{"formula": "indium triiodide", "sg": "#14", "experimental value": "band gap 2.71 eV (powder, diffuse reflectance)", "xc": "HSE06", "calculated energy band gap [eV]": 3.22}
{"formula": "Ca₂CuTeO₆", "sg": "#14", "xc": "r2SCAN+U", "ρ_calc [g cm⁻³]": 5.19}
{"formula": "(111)-oriented Na₂LiBe₂F₇ surface", "sg": "#113", "xc": "r²SCAN", "surface energy σ [J/m2]": 0.48}
{"formula": "(0001)-oriented KZnAs surface", "sg": "#194", "xc": "r2SCAN+rVV10", "remark": "may be polar", "surface energy σ [J/m2]": 0.95}
{"formula": "Fe₃Co₂Ir₃", "sg": "#123", "xc": "r²SCAN", "compression modulus [GPa]": 248}
{"formula": "GaB2", "sg": "P6/mmm", "xc": "r²SCAN", "formation energy [eV atom⁻¹]": 0.41}
{"formula": "Ba₂Gd₂Cu₂Ti₂O₁₁", "sg": "#26", "xc": "r2SCAN+U, with HSE06's ε∞", "total (electronic + ionic) dielectric constant": 29.9}
{"formula": "PbGe₂O₆", "sg": "#150", "xc": "HSE06", "calculated energy band gap [eV]": 1.88}